Calculated properties

BiBr₆MgRb (P312), in the unit cell of CsMgBiBr₆ by HSE06 (remark: without LO-TO splitting) -> top zone-centre optical mode 227 cm⁻¹
BeS₂Se₂Zn₃ (Cmm2) by AM05 -> electron band mass 0.19 m0
CdCrF₆Ga (P312) by LDA+U (remark: doubtful: it relaxed to a cell whose proportions differ from the given one's by over 8%) -> calculated band gap Eg 2.20 eV
AuO₂Rb (Cmcm) by HSE06 -> crystal density 5.898 g/cm^3, mean distance to the closest neighbouring atom 2.201 Å, a-axis length 4.805 Å, unit-cell edge length b 12.29 Å, unit-cell edge length c 5.997 Å, mean interatomic distance between gold and its 4 nearest neighbouring atoms 1.994 Å; vs measured: density = 6.2 g/cm³ (KCuO2 type, X-ray diffraction), a = 4.56, b = 12.3, c = 5.96 Å (diffraction, on the paper's own axes)
SrAg2S2 (P-3m1) by RPA@r2SCAN -> heat of formation -1.11 eV atom⁻¹
YSc5WO12 (P1), -2% biaxial strain in the (001) plane by PBEsol -> volume per atom 11.3 A^3/atom
Ag₄CaSr (Cm) by SevenNet-l3i5 (machine-learned potential) -> volume per atom 25.3 A^3/atom
GeSi₃ (Pmma), +2% [100] uniaxial strain, lateral dimensions fixed by CAM-B3LYP -> calculated minimum direct band gap 3.664 eV
CdHgS₂ (P3m1) by PET-OMAD-S (machine-learned potential) -> polycrystalline shear modulus in the Voigt-Reuss-Hill approximation 14.79 GPa, E_Hill 40.97 GPa, elastic modulus C11 80.60 GPa, elastic modulus C12 53.36 GPa, elastic modulus C13 43.24 GPa, elastic modulus C33 92.95 GPa
AlGaIn₂P₄ (P3m1), under an applied pressure of 2 GPa by r²SCAN (remark: without LO-TO splitting) -> top zone-centre optical mode 452 cm⁻¹
Al₃IrNb₂ (P6₃/mmc) by HSE06 -> volume per atom 15.3 A^3/atom
MgSn5 (P-6m2) by HSE06 -> DOS near EF (about ±0.2 eV) 0.445 states/eV per atom
WTaS2Se2 (P-6m2) by r2SCAN+D3(BJ) -> heat of formation -0.90 eV atom⁻¹
post-perovskite MgGeO3 (Cmcm) by r²SCAN -> lowest ω_opt(Γ) (< 0 if imaginary) 127.9 cm⁻¹
Cu₂O₃ (Fdd2), in the unit cell of Ag₂O₃ by HSE06 -> calculated minimum direct band gap 1.134 eV
AlScSi (P6̄2m) by PET-OMAD-S (machine-learned potential) -> compression modulus 95 GPa
Al2Si2TeS (P2/m) by optPBE-vdW -> hole effective mass (harmonic mean over directions) 0.435 m0, polycrystalline shear modulus in the Voigt-Reuss-Hill approximation 14.39 GPa, E_Hill 37.46 GPa, max. Γ phonon freq. (computed cell) 480.5 cm⁻¹, AlSiTe–AlSiS mixing energy (R3̄m endmembers as reference) 1.043 meV atom⁻¹, ν (Hill average) 0.301
LiLa2NbO6 (P21/c), +4.5% shear strain between [001] and [010] by HSE06 -> calculated band gap Eg 5.08 eV
AlCuHg₂S₄ (I4̄2m) by HSE06 -> volume per atom 22.1 A^3/atom
MgLaY (I4mm) by HSE06 -> DOS near EF (about ±0.4 eV) 0.989 states/eV per atom, MgLa₂–MgY₂ mixing energy (P4/mmm endmembers as reference) 3.574 meV atom⁻¹
Li₂PdY₃ (P4/mmm) by r²SCAN -> volume per atom 24.3 A^3/atom
Ga₂InN₅Sc₂ (Immm) by SevenNet-0 (machine-learned potential) -> polycrystalline shear modulus in the Voigt-Reuss-Hill approximation 96.29 GPa, E_Hill 247.6 GPa, max. Γ phonon freq. (computed cell) 603.1 cm⁻¹, ν (Hill average) 0.286, longitudinal wave velocity of the polycrystalline aggregate 7.231 km s⁻¹, vt (polycrystal) 3.961 km s⁻¹
B₆HfV₂ (P6/mmm) by PBEsol -> elastic modulus C33 451.9 GPa, elastic modulus C44 233.0 GPa, ν (Hill average) 0.170, longitudinal wave velocity of the polycrystalline aggregate 8.856 km s⁻¹, vt (polycrystal) 5.586 km s⁻¹, Debye temperature derived from elastic moduli 899.7 K
Ga₂HfPd (P4/mmm) by HSE06 (remark: without LO-TO splitting) -> top zone-centre optical mode 216 cm⁻¹
CdKP (P4/nmm) by PBEsol -> polycrystalline shear modulus in the Voigt-Reuss-Hill approximation 19.59 GPa, E_Hill 49.10 GPa, elastic modulus C11 76.73 GPa, elastic modulus C12 14.67 GPa, elastic modulus C13 18.24 GPa
Al₇MgY₂ (P4̄m2) by r²SCAN -> phonon-limited in-plane resistivity ρab at room temperature 41.50 micro-ohm cm, c-axis ρe-ph at room temperature 34.22 micro-ohm cm, electron-phonon coupling strength λ 0.554, electron mean free path at room temperature 5.088 nm
N₄Ti₃ (R3̄m) by PET-OMAD-S (machine-learned potential) -> elastic modulus C44 100.2 GPa, ν (Hill average) 0.342, longitudinal wave velocity of the polycrystalline aggregate 8.276 km s⁻¹, vt (polycrystal) 4.055 km s⁻¹, Debye temperature derived from elastic moduli 635.4 K
HgSTe₄Zn₄ (I4̄) by LDA+U -> hole effective mass (harmonic mean over directions) 0.216 m0
As₂In₅N₂Sb (R3m) by r²SCAN (remark: without LO-TO splitting) -> top zone-centre optical mode 520 cm⁻¹
Ga₂S₂Te (I4₁md) by HISS+SOC -> calculated band gap Eg 3.27 eV
Al₃Ga₂O₈ (C2/m), biaxial ε∥ = -1%, (010) plane by PBEsol (remark: without LO-TO splitting) -> top zone-centre optical mode 771 cm⁻¹
Ga₄PSb₃ (P3m1) by r²SCAN -> volume per atom 26.6 A^3/atom